Computed values

In experiments on bulk CsCdBr3 (P63/mmc), the optical gap is 4.1 eV (experimental value quoted from earlier work). According to HSE06@PBE, a (10-10)-oriented surface of CsCdBr3 (caesium cadmium bromide) (space group P63/mmc) (film thickness 13.2 Å) has a computed bandgap of 4.2 eV.
At the HSE level, Na2LaLuO4 (space group I-4m2) shows a computed bandgap of 5.0 eV.
Experimentally, PtO (phase not stated) has a band gap of 1.3 eV (anodic passive film on the metal). According to GGA-PBEsol, PtO (space group P42/mmc) has a computed bandgap of 0.0 eV.
According to GGA-PBEsol, Ir2PdNiSiGe3 (space group Pm) has a computed bandgap of 0.0 eV.
At the HSE06@PBE level, a (110)-cut slab of ZrSiO4 (zirconium orthosilicate) (thickness ~9 Å, S replacing the outermost O atoms) shows a computed bandgap of 3.4 eV.
At the HSE level, a (11-20)-oriented surface of MgScGaO4 (space group R3m) (film thickness 8.2 Å) (remark: doubtful: the cells may differ in a second way, such as a distortion that only some of them made, so their differences needn't come from the stated change) shows a computed bandgap of 4.6 eV.
Measurements on Ta2O5 (phase not stated) find a band gap of 3.9 eV. According to PBE0+D3(BJ)-ATM, Ta2O5 (tantalum(V) oxide) (space group Cmmm) has a computed bandgap of 4.4 eV.
In experiments on bulk MgCl2 (R-3m), the band gap is 9.2 eV. At the r2SCAN+D4 level, a sheet of alpha-MgCl2 (space group R-3m) (4 layers) shows a computed bandgap of 6.6 eV.
At the GLLB-SC level, a (010)-oriented surface of Ga3PAs2 (space group Imm2) (film thickness 17.8 Å) shows a computed bandgap of 1.7 eV.
According to HSE, Li2CaTa2O7 (space group I4/mmm) has a computed bandgap of 3.6 eV.
In the lab, GeBi2Te4 (R-3m) shows a band gap of 0.2 eV. At the HSE level, GeBi2Te4 (space group R-3m) shows a computed bandgap of 0.9 eV.
At the GGA-PBEsol level, a (11-20)-oriented surface of MgCuZnO3 (space group P3m1) (film thickness 6.4 Å) shows a computed bandgap of 0.0 eV.